First-principles data

r2SCAN predicts that BaCu4O4 (P4/nbm) (remark: the magnetic order is undecided) has a magnetic moment of 0.22 μB/atom.
r²SCAN+rVV10, against HSE06's band edges predicts that P at the S position (PS) in LiZn3InS5 (P1) has a defect's donor level, below the conduction-band bottom of 2.45 eV, a dopant acceptor level above the valence-band top of 0.94 eV and a defect's deepest level, from the nearer band edge of 0.94 eV.
r2SCAN predicts that TaO(AsO4) (Pnma) has a computed least direct gap of 3.69 eV.
r2SCAN gives NaNbN2 (P21/c) a magnetic moment of 0.00 μB/atom.
r2SCAN gives B2 HfNi(211) (Pm-3m) (NSP calculation) a work function of 3.64 eV.
r2SCAN predicts that GdZn7TiV15O48 (P1) has a bulk modulus of 82 GPa.
r2SCAN gives TiAu2 (I4/mmm) a formation energy of -0.48 eV/atom.
HSE06 gives MgSc4Al6O16 (P2/c) a computed band gap of 5.87 eV.
r²SCANh predicts that Ca5V3O13 (P63/m) has a formation energy of -3.03 eV/atom.
r2SCAN predicts that Dy4IrAl (F-43m) has a bulk modulus of 72 GPa.
r2SCAN predicts that LiMn5N6 (C2/m) has a formation energy of -0.63 eV/atom.
r2SCAN predicts that AgTa3O8 (Ibam) has a magnetic moment of 0.00 μB/atom.
r2SCAN gives Y4PdGa12 (Im-3m) a volume of 18.6 Å³/atom.
Experimentally, ZrPd3 (P63/mmc) has a volume of 15.74 Å³/atom (diffraction). r2SCAN predicts that ZrPd3 (I4/mmm) has a volume of 16.1 Å³/atom.
r2SCAN gives Tb6ThSe8 (C2/m) a density of 8.02 g/cm³, an energy above competing phases of 45 meV/atom and a states at Fermi level of 0.44 per eV per atom.
HSEsol predicts that LiSr2TaO5 (Imma) has a magnetic moment of 0.00 μB/atom.
HSE06 gives Ca2GeO4 (Pbca) a computed least direct gap of 5.23 eV and a computed band gap with spin-orbit coupling of 5.23 eV.
r²SCAN+rVV10 gives In23TcAs7Te24Se (Cm) a formation energy of -0.36 eV/atom.
r2SCAN gives Re4TcC3 (Cmcm) a density of 16.34 g/cm³, an energy above competing phases of 154 meV/atom, a cohesive energy of 7.34 eV/atom and a states at Fermi level of 0.34 per eV per atom.
r2SCAN predicts that LuAuO2 (R-3m) has a formation energy of -2.42 eV/atom.
r2SCAN predicts that K4(PO4)(OH) (P213) has a density of 2.34 g/cm³, an energy above competing phases of 65 meV/atom and a cohesive energy of 4.19 eV/atom.
HSE06 gives AcNbO4 (P2/c) a computed least direct gap of 5.21 eV.
HSE06 gives TlVO3 (Pbcm) a computed least direct gap of 3.93 eV and a computed band gap with spin-orbit coupling of 3.85 eV.
r²SCAN+U+rVV10 predicts that TiVO4(OH) (Pnma) has a density of 3.18 g/cm³ and an energy above competing phases of 8 meV/atom.
r²SCAN+rVV10 gives Na2LiAgP2O7 (C2221) a magnetic moment of 0.00 μB/atom.
r²SCAN+rVV10 gives Bi2MoO6 (P21) a formation energy of -1.76 eV/atom.
r2SCAN gives Tl2Mg24Te13Se13(10-11) (R3) a surface energy of 0.43 J/m2.
r2SCAN predicts that LaY6MoSi8O28 (P1) has a bulk modulus of 116 GPa.
r2SCAN predicts that LiPa3O8 (Pm-3m) has a magnetic moment of 0.00 μB/atom.
r²SCAN+rVV10 predicts that the (001) surface of AgCu2TaTe4 (P-42m) has an ionization potential of 4.45 eV.
r2SCAN predicts that Zn6Ga10Ge9N26 (P3) has a density of 5.96 g/cm³, an energy above competing phases of 26 meV/atom and a cohesive energy of 4.27 eV/atom.
r2SCAN gives La2N3 (Cmcm) a volume of 16.6 Å³/atom.